{"compound": "BaGa3In", "space_group": "I-4m2, tetragonal", "system": "biaxially strained by +2% in the (001) plane", "method": "HSE06 hybrid DFT", "volume per atom [Å³/atom]": 25.1}
{"compound": "Cd3CoO4", "space_group": "Pmmm, orthorhombic", "method": "DFT (PBEsol)", "volume per atom [Å³/atom]": 12.0}
{"compound": "AgRu2", "space_group": "P63/mmc, hexagonal", "method": "r2SCAN meta-GGA", "volume per atom [Å³/atom]": 14.9}
{"compound": "AuMgPd2", "space_group": "P4/mmm, tetragonal", "method": "MS1", "volume per atom [Å³/atom]": 15.5}
{"compound": "Ti3W5", "space_group": "Cmmm, orthorhombic", "method": "AM05", "volume per atom [Å³/atom]": 15.3}
{"compound": "Ag2NaRbTe2", "space_group": "P-3m1, trigonal", "method": "MACE-MPA-0 (machine-learned potential)", "volume per atom [Å³/atom]": 30.5}
{"compound": "MnP-type WP", "space_group": "Pnma", "system": "+2% biaxial strain in the (010) plane", "measured": "unstrained WP (Pnma): volume = 14.39 Å³/atom (diffraction)", "method": "r2SCAN+SOC", "volume per atom [Å³/atom]": 14.9}
{"compound": "AlCa2Si", "space_group": "Amm2, orthorhombic", "method": "r2SCAN meta-GGA", "volume per atom [Å³/atom]": 26.0}